At the PBEsol level, a (010)-oriented film of TiPtSi2 (thickness ≈ 11 Å, indices referred to the ordered cell) shows an electron work function of 4.05 eV.
At the r²SCAN level, Na2WO4 (Fd-3m) shows a ⟨ε∞⟩ of 2.733, a n∞ (orientational average) of 1.653 and a linear birefringence (e-ray index minus o-ray index) of 0.000. Experimentally, it has a refractive index of 1.679 (powder, at 589 nm, grain immersion).
According to LDA, monoclinic GaAlO3(110) (C2/m, monoclinic) (slab thickness = 11.6 Å) has a calculated bandgap of 1.93 eV. As measured, GaAlO3 (alloy, R-3c) has a band gap of 6.45 eV (film, XPS energy-loss onset).
According to HSE06@PBE, B4N3P (R-3m, rhombohedral) has a calculated bandgap of 3.65 eV.
According to HSE06@PBE, the (010) surface plane of SiO2 (silicon(IV) oxide) (Pna21, orthorhombic) (slab thickness = 10.6 Å) has a calculated bandgap of 5.62 eV. In experiments on bulk SiO2 (phase not stated), the band gap is 9.2 eV.
According to PBE, zinc-blende gallium monoarsenide(110) (F-43m, cubic) (slab thickness = 16.3 Å) has a VBM depth below vacuum of 4.88 eV. In the lab, the (110) surface of GaAs (F-43m) shows an ionisation energy of 5.5 eV (zinc blende, single crystal, (110) face, cleaved in UHV).
At the PET-OMat-S+D3(BJ) (machine-learned potential) level, a neutral Sc vacancy defect in MgScGaO4 (R3m, rhombohedral) (pure-element reservoirs, 28-atom supercell) shows a defect formation enthalpy ΔHf of 13.56 eV.
At the GLLB-SC level, a two-dimensional crystal of BiSbSeS2 shows a calculated bandgap of 1.33 eV.
According to PBEsol, a neutral vanadium-on-Al antisite defect in AlVSe4 (I-4, tetragonal) (biaxial ε∥ = +1.2% on (001), 30 atoms/cell) has a total spin moment per cell of 2 Bohr magnetons and a maximum local spin moment of 0.929 Bohr magnetons.
At the PBEsol level, the (100) surface of Co5Ge2Si3 (C2/m) (17.9 Å film) shows a N(E) within ~0.2 eV of EF of 0.616 states/eV per atom, a spin polarization near the Fermi level of 6.44 % and a maximum local spin moment of 0.483 Bohr magnetons.
According to PBE, Cd3CoS4 (Amm2) has an average volume per atom of 24.0 Å³/atom.
According to PBE, a (110) film of VB (about 8 Å thick, with Nb for the outermost V) has a N(E) within ~0.2 eV of EF of 0.564 states/eV per atom.
At the PET-OMat-S (machine-learned potential) level, a neutral Si vacancy defect (site 1 of 4) in GeSi2N4 (Pm, monoclinic) (pure-element reservoirs, 28-atom supercell) shows a defect formation enthalpy ΔHf of 11.09 eV.
According to PBEsol, Ta (elemental tantalum) (Im-3m, cubic) has a length of lattice vector a of 3.282 Å, a theoretical density of 17.00 g/cc, an average nearest-neighbour interatomic distance of 2.842 Å and a smallest interatomic separation of 2.842 Å. When it is measured, a = 3.31 Å (bcc) and the density is 16600 kg/m³, or 16.6 g/cm³ (at STP).
At the PBEsol level, CdHg5Te6 (P1, triclinic) shows a calculated bandgap of 0.33 eV.
At the PBE level, beta-trisilicon tetranitride shows a formation energy from the elements of -1.10 eV per atom. Experiment gives it a formation enthalpy of -828 kJ/mol (powder, 298.15 K, fluorine combustion calorimetry).
According to LDA, ordered InSe0.5S0.5 (P-3m1, trigonal) has an average volume per atom of 27.0 Å³/atom.
At the MACE-MPA-0 (machine-learned potential) level, FeSeS(100) (Pmn21, orthorhombic) (slab thickness = 8.6 Å) shows a surface energy per unit area of 0.94 J m-2.
At the WC level, Mg3SbAsP4 (P-43m, cubic) shows a N(E) within ~0.4 eV of EF of 0.242 states/eV per atom and a highest Γ-point phonon frequency of the simulation cell of 333.6 cm-1.
According to HSE06@PBE, the (100) surface plane of Ag3PS4 (silver orthothiophosphate) (Pmn21, orthorhombic) (slab thickness = 3.8 Å) has a calculated lowest direct bandgap of 3.094 eV. Measurements on bulk Ag3PS4 (Pmn21) find an optical gap of 2.43 eV (at room temperature, by diffuse reflectance).
At the GLLB-SC level, a sheet of GeSe shows a calculated bandgap of 1.96 eV.
According to PBEsol+D3, ordered In0.5Al0.5P0.5As0.5(11-20) (R3m, rhombohedral) (slab thickness = 6.2 Å) has a VBM depth below vacuum of 5.16 eV.
At the PET-OMat-S (machine-learned potential) level, a neutral P-on-Br antisite defect in Zn2PBr (R3m, rhombohedral) (pure-element reservoirs, 28-atom supercell) shows a defect formation enthalpy ΔHf of 1.71 eV.
At the LDA level, a two-dimensional crystal of Ti2CO2 (I-4m2, tetragonal) (N = 3 layers) shows a conduction band minimum below the vacuum level of 6.16 eV.
According to r2SCAN+D3(BJ), InGaAlAs3(010) (Imm2, orthorhombic) (slab thickness = 8.3 Å) has a VBM depth below vacuum of 5.24 eV.
At the PBE level, a neutral Mg interstitial in MgSe2O5 (Pbcn) (32-atom cell) shows a calculated largest Eg near the Fermi energy of 2.656 eV and a calculated energy gap between occupied and unoccupied states of 2.656 eV.
At the rev-vdW-DF2 level, ordered W0.75Mo0.25Si2 (P2/m, monoclinic) shows a N(E) within ~0.4 eV of EF of 0.125 states/eV per atom.
At the PBE level, a neutral Hf-on-Si antisite defect (site 2 of 2) in ZrSnHf2Si4O16 (Immm, orthorhombic) (24-atom host supercell) shows a calculated largest Eg near the Fermi energy of 2.568 eV and a calculated energy gap between occupied and unoccupied states of 2.568 eV.
At the PET-OMat-S (machine-learned potential) level, AuCu2(11-20) (P-3m1, trigonal) (slab thickness = 5.4 Å) shows a surface energy per unit area of 1.19 J m-2.
According to r²SCAN, rock-salt strontium monosulfide(110) (Fm-3m, cubic) (slab thickness = 16.9 Å) has a conduction band minimum below the vacuum level of 1.79 eV.
According to revPBE, ordered Ga0.75Al0.25P0.5As0.5(010) (Cm, monoclinic) (slab thickness = 7.9 Å) has a calculated bandgap of 1.18 eV.
At the PBE+D4 level, CaMgH4(100) (P21/m, monoclinic) (slab thickness = 17.3 Å) shows a conduction band minimum below the vacuum level of 3.34 eV.